TiMo (P21/m, No. 11) by EAM (force field) -> volume 16.7 Å³ per atom
ScCuS2 (P3m1, No. 156) by PBE0 -> computed smallest direct gap 3.208 eV [expt.: smallest direct gap = 2.3 eV (optical absorption)]